DFT results

With r2SCAN, we obtain for Co4PdIn5 (P4/mmm, #123) a number of electrons in occupied 5p states per In atom of 2.3 and an occupied In 5p band centre relative to E_F of -4.06 eV.
With r2SCAN, we obtain for BaIrAgGa2 (P4/mmm, #123) an E_form of -0.46 eV atom⁻¹.
Calculations on Ba2HfRuO6 (Fm-3m, #225) with HSE06 yield a calculated smallest direct gap of 1.72 eV.
With r2SCAN + SOC, we obtain for Na6P4O10·4H2O (P-1, #2) a magnitude of the valence-band spin splitting of 0.00 meV, an α (VB spin splitting) of 0.00 eV Å, a spin-splitting energy ΔE (CB) of 0.00 meV and a conduction band spin splitting parameter α_c of 0.00 eV Å.
With r2SCAN, we obtain for Ca3Pd4Sn4 (I-43m, #217) an avg. Bader charge (Ca) of 1.41 e, an avg. Bader charge (Pd) of -0.90 e and an avg. Bader charge (Sn) of -0.16 e.
Calculations on Pt6BBi2 (C2/m, #12) with r2SCAN yield an avg. Bader charge (Pt) of -0.40 e, an avg. Bader charge (B) of 0.42 e and an avg. Bader charge (Bi) of 0.98 e.
Calculations on C17H11Cl6NO4 (P-1, #2) with r2SCAN+rVV10 yield a number of electrons in occupied 2p states per N atom of 3.5, a centroid of the occupied N 2p PDOS (E_VBM = 0) of -6.16 eV, a number of electrons in occupied 3p states per Cl atom of 5.0 and a centroid of the occupied Cl 3p PDOS (E_VBM = 0) of -2.85 eV.
Calculations on Mg3AgAu (C2/m) with r2SCAN yield a lightness (L*) of 93, an a* of -2, a colour coordinate b* of 3 and a CIELAB chroma C* of 3.
With r2SCAN, we obtain for LaY2Ni2 (C2/c, #15) a volume-specific absorption cross-section σ_abs/V of a small sphere in H₂O (400–700 nm) of 16 μm²/μm³ and a volume-specific absorption cross-section σ_abs/V of a small sphere in H₂O (700–1350 nm) of 5.3 μm²/μm³.
With r2SCAN, we obtain for ScV2Al20 (Fd-3m) an interband contribution to ε_2 at 0.5 eV of 151, an interband contribution to ε_2 at 0.75 eV of 123, an interband contribution to ε_2 at 1 eV of 89, an interband contribution to ε_2 at 1.25 eV of 58, an interband contribution to ε_2 at 1.5 eV of 41 and an interband contribution to ε_2 at 2 eV of 29.
Calculations on RaPuCl6 (R-3, #148) with r2SCAN+rVV10 shifted to the HSE06 gap yield a refractive index in the long-wavelength limit of 1.77, a high-frequency dielectric constant of 3.12, an index of refraction at 589 nm of 1.81, a long-wavelength birefringence of 0.026, a birefringence Δn at 589 nm of 0.034 and a V-number of 22.
Calculations on Na5InSe4 (P2_1/m, #11) with r2SCAN+rVV10 yield a convex hull distance ΔE_hull of 0.0 meV per atom, a cohesive energy per atom of 3.09 eV atom⁻¹ and a D_calc of 3.53 g/cm3.
With r2SCAN, we obtain for VNi4Zn (C2/m, #12) a modulus of rigidity of 78.3 GPa, a Young's modulus E of 209 GPa, a Poisson's ratio of 0.33, a D_calc of 8.71 g/cm3, a bulk modulus of 208 GPa and an A^U of 1.9.
Calculations on SrZnOSe (P2_12_12_1, #19) with r2SCAN yield an electron effective mass m* of 0.26 m0.
Calculations on ScHfCo4 (F-43m, #216) with r2SCAN yield a Sc spin moment magnitude (with SOC) of 0.33 Bohr magnetons, a Hf spin moment magnitude (with SOC) of 0.35 Bohr magnetons, a Co spin moment magnitude (with SOC) of 1.40 Bohr magnetons and a total spin moment (SOC included) of 4.04 μB per formula unit.
Calculations on lutetium carbodiimide (R32, #155) with r2SCAN yield a volume per atom of 15.2 Å³/atom. Experiment gives Lu2(CN2)3 (R32) a volume of 15.16 Å³/atom (293 K, diffraction).
With r2SCAN+rVV10, we obtain for NaCaBr3 (R-3, #148) a bulk modulus divided by modulus of rigidity of 2.67, a longitudinal wave speed c_L of 3.27 km s⁻¹, a transverse sound velocity of 1.64 km s⁻¹, an average sound speed v_avg of 1.83 km s⁻¹, a Debye temperature T_D of 175 K and a κ_ph,min of 0.37 W/(m·K).
With r2SCAN+rVV10, we obtain for Sr2CaAgN (P4/mmm, #123) a reflectance (λ = 450 nm) of 32 %, a reflectance (λ = 550 nm) of 22 %, a reflectance (λ = 633 nm) of 20 % and a reflectance (λ = 650 nm) of 19 %.
Calculations on Y4ZrN5 (I4/m, #87) with r2SCAN yield a compression modulus of 187 GPa.
With r2SCAN+rVV10, we obtain for Cs3Li2PuCl9 (P-3m1, #164) a Pu spin moment magnitude (with SOC) of 3.66 Bohr magnetons and a total spin moment (SOC included) of 3.84 μB per formula unit.
Calculations on Ag6Zn3Al2 (R-3m, #166) with r2SCAN yield a mean atoms-in-molecules (AIM) basin volume for Ag of 18.0 Å³, a mean atoms-in-molecules (AIM) basin volume for Zn of 14.4 Å³ and a mean atoms-in-molecules (AIM) basin volume for Al of 12.9 Å³.
Calculations on W3Ga (Pm-3n, #223) with r2SCAN yield a N(E_F) including spin-orbit coupling of 0.38 per eV per atom.
Calculations on SrRhCuSi2 (I-4m2, #119) with r2SCAN yield a real part of the dielectric function at 633 nm of -4.9 and an imaginary permittivity ε″ at 633 nm of 6.1.
Calculations on C10H16N2O9S3 (P-1, #2) with HSE06 yield a calculated smallest direct gap of 5.30 eV and a calculated band gap in the presence of spin-orbit coupling of 5.27 eV.
With r2SCAN, we obtain for Sc3Ag4Si4 (Immm, #71) a distance between nearest silicon atoms of 2.28 Å, an Ag–Si nearest-neighbor distance of 2.39 Å and a Sc–Si nearest-neighbor distance of 2.94 Å.
With r2SCAN, we obtain for triclinic bismuth orthoniobate a number of electrons in occupied 2p states per O atom of 4.9 and a centroid of the occupied O 2p PDOS (E_VBM = 0) of -2.67 eV.
With r2SCAN+rVV10, we obtain for KTl2PaI8 (P2/m, #10) a convex hull distance ΔE_hull of 58 meV per atom, a cohesive energy per atom of 2.99 eV atom⁻¹, a D_calc of 4.92 g/cm3 and an E_form (SOC) of -0.961 eV atom⁻¹.
With r2SCAN, we obtain for SrMnAgP (P4/nmm, #129) a Mn–P nearest-neighbor distance of 2.43 Å, a distance between nearest silver atoms of 2.79 Å and a Sr–P nearest-neighbor distance of 3.18 Å.
Calculations on ordered SnBr0.5Cl1.5 (C2/m, #12) with HSE06 yield a calculated band gap E_g of 3.27 eV.
With r2SCAN+U, we obtain for manganous sulfite (P2_1/c, #14) a convex hull distance ΔE_hull of 93 meV per atom and a D_calc of 3.31 g/cm3. When MnSO3 (phase not stated) is measured, the density is 4 g/cm³ (298 K).
Calculations on Sc2Pd2Si (C2/c, #15) with r2SCAN yield a real part of the dielectric function at 633 nm of -3.7 and an imaginary permittivity ε″ at 633 nm of 17.
Calculations on BaVOF5 (Pbcm) with r2SCAN shifted to the HSE06 gap yield a refractive index in the long-wavelength limit of 1.66, a high-frequency dielectric constant of 2.75, an index of refraction at 589 nm of 1.68, a long-wavelength birefringence of 0.070, a birefringence Δn at 589 nm of 0.077 and a V-number of 39.